First-principles data

| compound | symmetry | measured | method | volume per atom [Å³/atom] |
|---|---|---|---|---|
| KGeBi | R3m | - | SG4 | 33.4 |
| ferroelectric lithium niobate | - | volume = 10.62 Å³/atom (293 K, diffraction) | optPBE-vdW | 10.8 |
| CaPdNiP2 | I-4m2 | - | PET-OMat-S (machine-learned potential) | 15.7 |
| Ge5 Si3 Sn2 | R3m | - | GFN1-xTB (tight binding) | 24.9 |